Computed values

Zr₄HfAlN₆ (C2/m) / DFT (PBEsol) / Debye characteristic temperature from elastic data: 529.2 K
MnFe₃Ga₄ (P4/mmm) / DFT-LDA / E_form: -0.16 eV/atom
Cu2ZnGeTe4 (I-4), +1.5% uniaxial strain along [001] / r2SCAN meta-GGA / unit-cell edge length a: 5.991 Å / unit cell dimension c: 12.17 Å / D_calc: 5.895 g/cm^3 / average nearest-neighbor distance: 2.584 Å / shortest Te–neighbor distance in the first coordination shell: 2.560 Å / distance from Te to its farthest first-shell neighbor: 2.650 Å; vs expt.: unstrained Cu2ZnGeTe4 (stannite, I-42m): density 6.067 g/cm³ (300 K, X-ray)
Mo3Pd5 (Pmm2) / r²SCAN-L / DOS near EF (about ±0.2 eV): 0.775 states/eV per atom
Ag₄CdHgSn₂S₄Se₄ (P1), at 3 GPa / r2SCAN meta-GGA / volume per atom: 24.6 Å^3/atom
Cs2AgBiBr6 (Fm-3m), -1.2% biaxial strain in the (001) plane / DFT (PBEsol) / calculated direct band gap: 2.197 eV; vs expt.: Cs2AgBiBr6 (Fm-3m): smallest direct gap 2.5 eV (film, optical absorption)
LaBiCu₂O₄ (P-3m1) / DSH / calculated band gap Eg: 2.97 eV
Au₃AgIn₃Sb₂ (F222) / DFT (PBEsol) / volume per atom: 23.5 Å^3/atom
BaHfBi₂O₈ (C2/m) / MACE-MPA-0 (machine-learned potential) / lowest optical-branch frequency at the BZ center (negative for an imaginary mode): 43.79 cm⁻¹
V6SnPb (Pm-3) / MS-PBEl / E_form: 0.00 eV/atom
ScPd₆Si₂ (P-62m) / DFT (PBEsol) (remark: without LO-TO splitting) / highest-frequency Γ mode without LO–TO splitting: 301 cm⁻¹
Bi2SbS4 (Imma) / DFT-LDA (remark: doubtful: it relaxed to a cell whose proportions differ from the given one's by over 8%) / E_form: -0.27 eV/atom